PBEsol run on F₆PtZn in R-3 finished: atomic volume = 12 Å^3/atom [observed: volume = 12.37 Å³/atom (diffraction)]
PET-MAD-S 1.6 (machine-learned potential) run on Ga₃Ir₂RhZr₃ in P-62m (remark: doubtful: it relaxed to a cell whose proportions differ from the given one's by over 8%) finished: wavenumber of the lowest-lying optical phonon at the Brillouin zone centre (negative if imaginary) = 111.7 cm^-1
r2SCAN run on K2NiF4-type Ca₂GeO₄, uniaxial [110] strain of +0.5% finished: atomic volume = 12 Å^3/atom [observed: unstrained Ca2GeO4 (Pnma): volume = 14.46 Å³/atom (295 K, diffraction)]
SG4 run on Al₂B₆Mg in P6/mmm finished: D(E) averaged from about 0.2 eV below to about 0.2 eV above E_F = 0.093 states/eV per atom
r2SCAN run on Cs₂HgS₄Sn in C2 finished: atomic volume = 33 Å^3/atom
r2SCAN run on GaPRb in C2/m finished: direction-averaged hole mass m_h (harmonic mean) = 0.428 mₑ, shear modulus (VRH average) = 20.80 GPa, Hill-averaged Young's modulus = 50.84 GPa, ν (Hill average) = 0.222, longitudinal wave velocity of the polycrystalline aggregate = 3.800 km/s
GLLB-SC run on BaO₆SrTiZr in F-43m, uniaxial [001] strain of +3% finished: average electron effective mass = 0.83 mₑ
r2SCAN run on AuMn₄Sn₅ in P4/mmm finished: net magnetic moment μ = 1.3 Bohr magnetons per atom